Computed values

ZnInAl10 [C2/m] by vdW-DF-cx (remark: doubtful: it includes the strain energy of another functional's geometry) → energy of mixing from ZnAl5 and InAl5 in the Cmmm structure 10.46 meV/atom
CaMg5Sn6 [C2/m] by DFT-r2SCAN → density of states within about 0.4 eV of the Fermi level 0.391 states/eV per atom
rhombohedral MgPt$_3$O$_8$ (magnesium platinum oxide) [No. 166], point defect Cu$_\text{i}^{×}$, 48-atom host supercell by r2SCAN+D3(BJ) → largest shift of a host atom 1.394 Å
rhombohedral Mg$_3$N$_2$ (magnesium nitride) [No. 167], (11$\bar{2}$0) facet, thickness t = 5.4 Å by DFT (LDA) → electron affinity 2.34 eV
trigonal As$_2$Cr$_3$Fe$_3$Ge [No. 157], point defect Mn$_\text{Fe}$, 1 in every 9 substituted by DFT-HSE06 (remark: doubtful: the cell isn't fully relaxed) → density of states within about 0.4 eV of the Fermi level 0.258 states/eV per atom, spin polarisation near the Fermi level 24.06 %, net spin moment of the cell 55.9 μB, largest spin moment on one atom 3.781 μB
Sr2Ag2PBi [P3m1] by DFT-PBEsol → lattice constant a 4.630 Å, lattice constant c 8.348 Å, density 6.761 g/cm³, mean distance to the nearest neighbour 2.883 Å, shortest distance between two atoms 2.675 Å
tetragonal V$_5$RuSi$_2$ (vanadium ruthenium silicide) [No. 115], point defect Vac$_\text{Ru}^{×}$, 32-atom host supercell by v2-sregTM → density of states within about 0.4 eV of the Fermi level 0.767 states/eV per atom
orthorhombic BiGe$_2$Ti$_5$ [No. 69], point defect As$_\text{Ge}$, 1 in every 8 substituted by DFT-PBEsol → substitution energy -0.71 eV
GaB5P6 [P3m1] by DFT-PBEsol → bulk modulus 142 GPa
hexagonal CaInGe (calcium indium germanide) [No. 194] by DFT-HSE06 → bulk modulus 45 GPa
orthorhombic YInIr$_2$O$_7$ (yttrium indium iridium oxide) [No. 74] by AM05 → density of states within about 0.4 eV of the Fermi level 0.459 states/eV per atom
monoclinic Ca$_7$CuPt$_2$O$_{12}$ (calcium copper platinum oxide) [No. 5], point defect H$_\text{O}$ (site 3 of 6), 1 in every 24 substituted by DSH (remark: doubtful) → computed widest gap near the Fermi level 4.051 eV
tetragonal Hf-Zr-Ni compound Hf$_2$ZrNi(110) surface [No. 123], thickness t = 6.7 Å by mBEEF → density of states within about 0.2 eV of the Fermi level 1.169 states/eV per atom
tetragonal Mg$_2$Rh$_2$Si (magnesium rhodium silicide) [No. 127] by OFR2 (remark: doubtful: it includes the strain energy of another functional's geometry) → formation energy -0.62 eV/atom
Co8Ge3Si5 [R3], neutral Co-on-Ge antisite, 64-atom cell by r2SCAN+rVV10 (remark: doubtful: the moment doesn't fit the electron count, so bands are partly filled on this k-mesh) → net spin moment of the cell 5.51 μB, largest spin moment on one atom 1.955 μB
tetragonal YPdZnGe$_2$ (yttrium palladium zinc germanide) [No. 119], point defect Sb$_\text{Ge}$, 1 in every 10 substituted by HSE12s → density of states within about 0.4 eV of the Fermi level 0.176 states/eV per atom
VP [I41md] by DFT-r2SCAN → lattice constant a 3.155 Å, lattice constant c 10.58 Å, density 5.163 g/cm³, mean distance to the nearest neighbour 2.375 Å, shortest distance between two atoms 2.375 Å [measured: VP (P63/mmc): density = 5 g/cm³ (specific gravity)]
cubic Mg-Ti-Ir-Rh compound MgTiIrRh [No. 216], point defect Mg$_\text{Ir}^{×}$, relative to the pure elements, supercell of 32 atoms by r2SCAN+SOC (remark: doubtful: it includes the strain energy of another functional's geometry) → formation energy 2.44 eV
rhombohedral Ba-Ag-Cu compound Ba$_2$AgCu(11$\bar{2}$0) surface [No. 160], thickness t = 6.9 Å by DFT-HSE06 → work function 2.62 eV
orthorhombic Mg$_6$SSe$_5$Te$_2$Zn$_2$ [No. 42] by LMBJ (remark: doubtful) → hole mass (harmonic mean over directions) 0.826 m_e
hexagonal BaLaPt$_8$B$_2$ (barium lanthanum platinum boride) [No. 191], point defect C$_\text{i}^{×}$, relative to the pure elements, supercell of 36 atoms by DFT-PBEsol → formation energy 3.13 eV
tetragonal Pt-Ag-Ga compound Pt$_2$AgGa$_2$ [No. 127] by optB88-vdW (remark: doubtful: it includes the strain energy of another functional's geometry) → formation energy -0.41 eV/atom
tetragonal Ti-Nb-Zn compound Ti$_9$NbZn$_2$ [No. 123], point defect V$_\text{Ti}^{×}$ (site 2 of 4), 24-atom host supercell by AM05 (remark: doubtful: the average over energy may be far from the value at the Fermi level itself, and can even change the other way) → density of states within about 0.4 eV of the Fermi level 1.443 states/eV per atom
rhombohedral Sr-Ca-Zn-Ga compound SrCa$_2$Zn$_2$Ga$_2$(11$\bar{2}$0) surface [No. 166], thickness t = 11.2 Å by DFT (LDA) → work function 2.87 eV
C40 Si$_2$Ta [No. 181], point defect Au$_\text{Ta}$, 16.7% Au doping by DFT-r2SCAN → density of states within about 0.4 eV of the Fermi level 0.280 states/eV per atom
orthorhombic K$_2$Ag$_2$ZrTe$_4$ (potassium silver zirconium telluride) [No. 21], point defect Nb$_\text{Zr}$, 1 in every 4 substituted by DFT-HSE06 → computed gap between filled and empty levels 1.012 eV, net spin moment of the cell 1 μB, largest spin moment on one atom 0.751 μB
tetragonal AuCu$_2$AlS$_4$ (gold copper aluminum sulfide) [No. 121], point defect S$_\text{Au}^{×}$, 32-atom host supercell by MS-PBEl → density of states within about 0.4 eV of the Fermi level 0.596 states/eV per atom
tetragonal Ta$_2$Si (tantalum silicide) [No. 140], point defect Fe$_\text{Si}$, 1 in every 8 substituted by vdW-DF3-opt2 → density of states within about 0.4 eV of the Fermi level 0.597 states/eV per atom
rock-salt GaTe, point defect Sb$_\text{Ga}$, 1 in every 16 substituted by r2SCAN+SOC (remark: doubtful) → substitution energy 0.56 eV
CsVO3 [Pbcm] by DFT-r2SCAN → lattice constant a 5.463 Å, lattice constant b 12.29 Å, lattice constant c 5.785 Å, density 3.966 g/cm³, mean distance to the nearest neighbour 1.970 Å, shortest distance between two atoms 1.643 Å [measured: a = 5.393, b = 12.249, c = 5.786 Å (diffraction, on the paper's own axes)]
tetragonal In-Ga-Bi compound InGaBi$_2$ [No. 122] by PET-MAD-S 1.6 (machine-learned potential) (remark: without LO-TO splitting) → highest zone-center phonon 176 cm-1
tetragonal Ta$_2$FeB$_2$ (tantalum iron boride) [No. 127], point defect Ga$_\text{B}$, 1 in every 12 substituted by DFT-PBEsol → substitution energy 2.69 eV